With LDA, we obtain for tetragonal AgCuAl₄ in #124 (using the IrCuAl₄ cell parameters) a calculated band-gap energy of 0.00 eV. Calculations on tetragonal magnesium telluride in #136 with evGW@r²SCAN yield a calculated band-gap energy of 4.41 eV. As measured, MgTe (phase not stated) has a band gap of 3.5 eV (approximate). Calculations on cubic ordered Zn₀.₇₅Cd₀.₂₅S in #221 with PBEsol yield a calculated band-gap energy of 0.00 eV. In experiments on Zn0.75Cd0.25S (alloy, P63mc), the band gap is 3.2 eV (film, optical absorption). With r²SCAN+rVV10, we obtain for monoclinic CaPbCdO₂Br₂ in #8 a calculated band-gap energy of 3.20 eV. With HSE06, we obtain for monoclinic ZnIn₂S₂Se₂ in #5 a calculated band-gap energy of 2.15 eV. With HISS, we obtain for orthorhombic LaRu₂B₂ in #70 a calculated band-gap energy of 0.00 eV. With OFR2, we obtain for monoclinic Sn₂As₂Te₅ in #8 a calculated band-gap energy of 0.00 eV. With LDA, we obtain for trigonal Li₂InO₂F in #164 a calculated band-gap energy of 3.18 eV. Calculations on columbite-type magnesium metaniobate with DD-RSH-CAM yield a calculated band-gap energy of 6.42 eV. In the lab, it shows an optical gap of 4.2 eV (single crystal, 15 K, optical absorption edge). With DD-r²SCANH, we obtain for TlTeS in P1 (+1.5% biaxial strain in the (001) plane) a calculated band-gap energy of 1.65 eV. With HSE06+D3, we obtain for rhombohedral indium(II) selenide (-1% [11̄00] uniaxial strain) a calculated band-gap energy of 1.30 eV. Experiment gives unstrained InSe (γ, R3m) a band gap of 1.25 eV (single crystal, 298 K, PL peak energy, exfoliated multilayer flake about 20 nm thick, photoluminescence). Calculations on monoclinic Hf₃ZrSe₆Te₂ in #10 with LDA yield a calculated band-gap energy of 0.00 eV. With DD-r²SCANH, we obtain for w-boron monoarsenide ((101̄0) plane strained biaxially by -0.5%) a calculated band-gap energy of 1.75 eV. Experimentally, unstrained BAs (cubic (zinc blende), F-43m) has a band gap of 1.82 eV (single crystal, 300 K, UV-visible absorption). With HSE06, we obtain for tetragonal ScZrTi₂P₂ in #107 a calculated band-gap energy of 0.00 eV. Calculations on Zn2SeTe in R3m with r²SCAN+D4 yield a calculated band-gap energy of 1.04 eV. As measured, ZnSe0.5Te0.5 (alloy, F-43m) has a band gap of 2.3 eV. Calculations on fergusonite lanthanum orthoniobate in #15 ((010) plane strained biaxially by -1%) with HSE06 yield a calculated band-gap energy of 5.34 eV. In the lab, unstrained LaNbO4 (monoclinic fergusonite, C2/c) shows a band gap of 4.35 eV (powder, UV-vis diffuse reflectance).